{"formula": "SnGeO4", "sg": "Cmmm", "xc": "DFT-r2SCAN", "calculated energy band gap [eV]": 1.83}
{"formula": "SnSi5C6", "sg": "P3m1, trigonal", "case": "neutral Si on the Sn site (Si_Sn), 48-atom cell", "xc": "HSE06@PBE", "calculated maximum bandgap in the neighbourhood of the Fermi energy [eV]": 2.071, "calculated highest occupied to lowest unoccupied eigenvalue gap [eV]": 2.071}
{"formula": "In2GaSb3 (1 0 0) surface", "sg": "I-4m2, tetragonal", "case": "9.0 Å film", "xc": "DFT-PBEsol", "average distance from each atom to its closest neighbor [angstrom]": 2.736, "film thickness (nucleus to nucleus) [angstrom]": 7.452, "minimum interatomic distance [angstrom]": 2.639}
{"formula": "SrCaTi2O6", "sg": "Fm-3m, cubic", "xc": "GW (G0W0 from PBE)", "calculated energy band gap [eV]": 3.52}
{"formula": "HfTiN2 (1 1 0) surface", "sg": "P4/mmm, tetragonal", "case": "6.6 Å film", "xc": "DFT-PBE", "remark": "doubtful: it includes the strain energy of another functional's geometry", "specific surface energy [J/m2]": 1.31}
{"formula": "LaYGeO5", "sg": "Pc, monoclinic", "case": "neutral interstitial H atom (H_i), 32-atom cell", "xc": "SCAN", "total spin moment ms of the cell [μB]": 1, "highest spin moment of any atom [μB]": 0.202}
{"formula": "YSc2N3", "sg": "P-3m1, trigonal", "case": "neutral Sc vacancy (V_Sc) (site 2 of 3), 36-atom cell, from the pure elements", "xc": "DFT-PBE", "E_f [eV]": 9.39}
{"formula": "Pb2SeTe", "sg": "C2/m", "case": "(100) surface, 7.2 Å film", "xc": "MACE-MPA-0 (machine-learned potential)", "specific surface energy [J/m2]": 0.29}
{"formula": "In3AsSb2", "sg": "I-4m2", "case": "(100) surface, 6.9 Å film", "xc": "DFT-PBE", "specific surface energy [J/m2]": 0.40}
{"formula": "HfO2", "sg": "P42/nmc", "case": "(100) surface, 3.6 Å film", "observed": "bulk HfO2 (monoclinic, P21/c): smallest direct gap 5.61 eV (powder, 300 K, diffuse reflectance)", "xc": "HSE06@PBE", "calculated Eg^dir [eV]": 5.600}
{"formula": "Bi2Sb2Se3TeS2", "sg": "Cm, monoclinic", "xc": "DFT-HSE06", "remark": "doubtful: it includes the strain energy of another functional's geometry", "excess enthalpy over a mechanical mixture of Cm Bi2Sb2Se3Te3 and Cm Bi2Sb2Se3S3 [meV/atom]": -11.02}
{"formula": "HfZrC2", "sg": "R-3m", "case": "neutral O interstitial, 28-atom cell, from the pure elements", "xc": "DFT-PBE", "remark": "doubtful: it includes the strain energy of another functional's geometry", "E_f [eV]": 1.28}